Within PW91, PdCdMg4As4 in Pm is found to have a density of states within about 0.2 eV of the Fermi level of 0.298 states/eV per atom.
Within SCAN, Al4W in I4/m is found to have a density of states within about 0.2 eV of the Fermi level of 0.503 states/eV per atom.
Within rSCAN, Cr4GaAlC2 in P-6m2 (+1% biaxial strain in the (0001) plane, other dimensions held) is found to have a density of states within about 0.2 eV of the Fermi level of 0.790 states/eV per atom.
Within DFT-PBEsol, κ-carbide AlCo3C (remark: doubtful) is found to have a density of states within about 0.2 eV of the Fermi level of 0.491 states/eV per atom.
In the lab, Co (cubic close-packed (fcc), nanocrystalline, Fm-3m) shows an ordered moment of 1.8 μB (film, 21.6 nm, for Co, 300 K, SQUID magnetometry). Co in Fm-3m was studied in SCAN, where its density of states within about 0.2 eV of the Fermi level equals 0.593 states/eV per atom, its mean Fermi velocity equals 5.561 10⁵ m/s, its spin polarisation near the Fermi level equals -56.40 % and its largest spin moment on one atom equals 1.917 μB.
Within DFT (LDA), WC-type VN in P-6m2 (remark: doubtful) is found to have a density of states within about 0.2 eV of the Fermi level of 0.159 states/eV per atom.
Within DFT-r2SCAN, delta′-NbN in P6_3/mmc (-0.5% (0001) biaxial strain) is found to have a density of states within about 0.2 eV of the Fermi level of 0.170 states/eV per atom, a mean Fermi velocity of 4.538 10⁵ m/s, an energy relative to the unstrained cell of 1.015 meV/atom and a mean in-plane stress, positive in tension of -3.918 GPa.
Within DFT (LDA), Sn4Cu3Pt in P2/m is found to have a density of states within about 0.2 eV of the Fermi level of 0.324 states/eV per atom.
FeB-type TiSi (+3% (100) biaxial strain) was studied in DFT-PBEsol, where its density of states within about 0.2 eV of the Fermi level equals 0.328 states/eV per atom, its energy relative to the unstrained cell equals 22.34 meV/atom and its mean in-plane stress, positive in tension equals 8.093 GPa.
ordered In0.25Ga0.75As0.5Sb0.5 in Pm (+1.12% shear deformation between [001] and [010]) was studied in DFT-PBE (remark: doubtful), where its density of states within about 0.2 eV of the Fermi level equals 0.069 states/eV per atom.
ordered Si0.5Ge0.5 in P6_3/mmc was studied in DFT (LDA) (remark: doubtful), where its density of states within about 0.2 eV of the Fermi level equals 0.327 states/eV per atom.
Pb2Si3CGe4 in R3m was studied in DFT-PBEsol, where its density of states within about 0.2 eV of the Fermi level equals 0.232 states/eV per atom.
SnSi2 in I4/mmm was studied in DFT-PBE, where its density of states within about 0.2 eV of the Fermi level equals 0.456 states/eV per atom and its mean Fermi velocity equals 12.46 10⁵ m/s.
Within DFT-r2SCAN, CrVB7C in Pm is found to have a density of states within about 0.2 eV of the Fermi level of 0.105 states/eV per atom.
Within DFT-PBEsol, TiGeSi in Fdd2 (+0.5% uniaxial strain along [010]) is found to have a density of states within about 0.2 eV of the Fermi level of 0.368 states/eV per atom, an energy relative to the unstrained cell of 0.449 meV/atom and a uniaxial stress, positive in tension of 1.816 GPa.
Within DFT-PBEsol, Co4GaGe3 in R3 (-1% biaxial strain in the (11-20) plane) is found to have a density of states within about 0.2 eV of the Fermi level of 0.714 states/eV per atom, a spin polarisation near the Fermi level of -48.95 %, a largest spin moment on one atom of 0.261 μB, an energy relative to the unstrained cell of 2.489 meV/atom and a mean in-plane stress, positive in tension of -3.269 GPa.
Within DFT-PBEsol, an atomically thin sheet of Nb2SnSe6 (lattice parameters set to SnNb2S6 values) (remark: doubtful) is found to have a density of states within about 0.2 eV of the Fermi level of 0.436 states/eV per atom.
Within DFT-PBEsol, TaNb2N3 in Immm is found to have a density of states within about 0.2 eV of the Fermi level of 0.460 states/eV per atom.
gray antimony (Sb) (uniaxially strained by +1% along [11-20], zero transverse strain) was studied in MS2 (remark: doubtful), where its density of states within about 0.2 eV of the Fermi level equals 0.103 states/eV per atom.
Within DFT (LDA), AlInSe2Te in Cm (-0.75% uniaxial deformation along [100]) is found to have a density of states within about 0.2 eV of the Fermi level of 0.161 states/eV per atom.
Within revTPSS, TaZrSiGe in Pmmm is found to have a density of states within about 0.2 eV of the Fermi level of 0.464 states/eV per atom.
NbMo2N3 in P-6 (lattice parameters set to Ta2NbN3 values) was studied in DFT-r2SCAN, where its density of states within about 0.2 eV of the Fermi level equals 0.802 states/eV per atom.
Within DFT-r2SCAN, PdVTe2S2 in P2/m is found to have a density of states within about 0.2 eV of the Fermi level of 0.604 states/eV per atom.
Within DFT-PBE, InGaPSb in R3m (+2.25% shear strain between [0001] and [1-100]) is found to have a density of states within about 0.2 eV of the Fermi level of 0.160 states/eV per atom, a mean Fermi velocity of 3.624 10⁵ m/s, an energy relative to the unstrained cell of 1.002 meV/atom and a shear stress of 0.503 GPa.
Within DFT-PBEsol, Co3LuB2 in P6/mmm is found to have a density of states within about 0.2 eV of the Fermi level of 0.554 states/eV per atom.
Within DFT-PBEsol, CoRuMoTi3 in P4mm (+1% (001) biaxial strain) is found to have a density of states within about 0.2 eV of the Fermi level of 0.794 states/eV per atom, a spin polarisation near the Fermi level of -8.44 % and a largest spin moment on one atom of 0.408 μB.
Within DFT-PBEsol, NbPbO3 in Pm-3m is found to have a density of states within about 0.2 eV of the Fermi level of 0.378 states/eV per atom.
B2 AlSc was studied in DFT-PBE, where its density of states within about 0.2 eV of the Fermi level equals 0.415 states/eV per atom, its mean Fermi velocity equals 4.587 10⁵ m/s, its shear modulus (Hill average) equals 41.24 GPa, its Young's modulus (Hill average) equals 104.9 GPa, its elastic constant C11 equals 92.44 GPa and its elastic constant C12 equals 68.96 GPa.
Within DFT-r2SCAN, ordered Ta0.2Nb0.8N in Amm2 ((001) in-plane biaxial strain of +2.25%, no out-of-plane cell relaxation) is found to have a density of states within about 0.2 eV of the Fermi level of 0.055 states/eV per atom, an energy relative to the unstrained cell of 27.39 meV/atom and a mean in-plane stress, positive in tension of 17.37 GPa.
Within DFT-PBE, ZnRe in Pm-3m is found to have a density of states within about 0.2 eV of the Fermi level of 0.887 states/eV per atom and a mean Fermi velocity of 5.483 10⁵ m/s.
Within DFT-PBEsol, rutile VO2 in P42/mnm (+3% uniaxial strain along [100], other dimensions held) is found to have a density of states within about 0.2 eV of the Fermi level of 0.530 states/eV per atom, a spin polarisation near the Fermi level of 84.97 %, a largest spin moment on one atom of 0.811 μB, an energy relative to the unstrained cell of 8.552 meV/atom and a uniaxial stress, positive in tension of 9.437 GPa.
Within DFT-PBEsol, TiRuPb2O6 in I4/m (lattice parameters set to Pb2RuSnO6 values) is found to have a density of states within about 0.2 eV of the Fermi level of 0.299 states/eV per atom, a spin polarisation near the Fermi level of -71.37 % and a largest spin moment on one atom of 1.342 μB.